First-principles data

| formula | space group | functional | result | measured |
|---|---|---|---|---|
| tetragonal Sc4P3Se | I4/mmm, #139 | SevenNet-0 (machine-learned potential) | C44 34.42 GPa; Voigt-Reuss-Hill Poisson ratio ν_VRH 0.271; speed of sound (longitudinal, polycrystalline) 6.309 km s⁻¹; shear sound speed (polycrystalline) 3.536 km s⁻¹; Debye characteristic temperature from elastic data 436.8 K | - |
| tetragonal TaNb2Rh3 | P4/mmm, #123 | SevenNet-l3i5 (machine-learned potential) | C44 63.38 GPa; Voigt-Reuss-Hill Poisson ratio ν_VRH 0.409; speed of sound (longitudinal, polycrystalline) 5.002 km s⁻¹; shear sound speed (polycrystalline) 1.960 km s⁻¹; Debye characteristic temperature from elastic data 262.1 K | - |
| In4GaAlP6 | P3m1 | PET-OMAD-S+D3(BJ) (machine-learned potential) | C44 27.11 GPa; Voigt-Reuss-Hill Poisson ratio ν_VRH 0.308; calculated Vickers hardness (empirical relation) 4.910 GPa; speed of sound (longitudinal, polycrystalline) 5.121 km s⁻¹; shear sound speed (polycrystalline) 2.700 km s⁻¹; Debye characteristic temperature from elastic data 316.0 K | - |
| hexagonal Mg4IrNiIn2 | P-6m2, #187 | MACE-MPA-0 (machine-learned potential) | C44 27.91 GPa; Voigt-Reuss-Hill Poisson ratio ν_VRH 0.320; speed of sound (longitudinal, polycrystalline) 4.115 km s⁻¹; shear sound speed (polycrystalline) 2.119 km s⁻¹; Debye characteristic temperature from elastic data 262.7 K | - |
| orthorhombic GaN (gallium(III) nitride) | Cmc2_1, #36 | PET-OMAD-S (machine-learned potential) | C44 87.41 GPa; maximum zone-centre vibrational frequency of the computational cell 673.5 1/cm; Voigt-Reuss-Hill Poisson ratio ν_VRH 0.263; speed of sound (longitudinal, polycrystalline) 7.224 km s⁻¹; shear sound speed (polycrystalline) 4.095 km s⁻¹; Debye characteristic temperature from elastic data 602.6 K | GaN (P63mc): Poisson's ratio 0.18 (single crystal, 298 K), transverse speed of sound 4.444 km/s (single crystal, average of measured single-crystal elastic constants), Debye temperature 600 K (298 K); GaN (wurtzite, P63mc): longitudinal speed of sound 8 km/s |
| rhombohedral NaInSeTe | R3m, #160 | PET-OMat-S (machine-learned potential) | C44 3.46 GPa; Voigt-Reuss-Hill Poisson ratio ν_VRH 0.361; speed of sound (longitudinal, polycrystalline) 2.648 km s⁻¹; shear sound speed (polycrystalline) 1.235 km s⁻¹; Debye characteristic temperature from elastic data 124.9 K | - |
| VIr2Rh | P4/mmm | PET-OMAD-S (machine-learned potential) | C44 240.7 GPa; Voigt-Reuss-Hill Poisson ratio ν_VRH 0.230; speed of sound (longitudinal, polycrystalline) 5.836 km s⁻¹; shear sound speed (polycrystalline) 3.455 km s⁻¹; Debye characteristic temperature from elastic data 478.4 K | - |
| trigonal Ti3Si5C8 | P3m1, #156 | PET-MAD-S 1.6 (machine-learned potential) | C44 74.71 GPa; Voigt-Reuss-Hill Poisson ratio ν_VRH 0.257; speed of sound (longitudinal, polycrystalline) 9.744 km s⁻¹; shear sound speed (polycrystalline) 5.573 km s⁻¹; Debye characteristic temperature from elastic data 819.8 K | - |
| MgLa2N2 | I4/mmm | PET-MAD-S 1.6 (machine-learned potential) | C44 64.76 GPa; Voigt-Reuss-Hill Poisson ratio ν_VRH 0.246; speed of sound (longitudinal, polycrystalline) 5.374 km s⁻¹; shear sound speed (polycrystalline) 3.119 km s⁻¹; Debye characteristic temperature from elastic data 386.1 K | - |
| rhombohedral Pd2Ag3 | R-3m, #166 | PET-OMat-S (machine-learned potential) | C44 32.90 GPa; Voigt-Reuss-Hill Poisson ratio ν_VRH 0.345; speed of sound (longitudinal, polycrystalline) 3.961 km s⁻¹; shear sound speed (polycrystalline) 1.927 km s⁻¹; Debye characteristic temperature from elastic data 252.5 K | - |
| RuNiCuAl2 | I4mm | SevenNet-l3i5 (machine-learned potential) | C44 67.20 GPa; Voigt-Reuss-Hill Poisson ratio ν_VRH 0.336; speed of sound (longitudinal, polycrystalline) 5.963 km s⁻¹; shear sound speed (polycrystalline) 2.966 km s⁻¹; Debye characteristic temperature from elastic data 425.6 K | - |
| Hf3VAl2C2 | P3m1 | MACE-MPA-0 (machine-learned potential) | C44 91.74 GPa; Voigt-Reuss-Hill Poisson ratio ν_VRH 0.244; speed of sound (longitudinal, polycrystalline) 5.468 km s⁻¹; shear sound speed (polycrystalline) 3.183 km s⁻¹; Debye characteristic temperature from elastic data 421.8 K | - |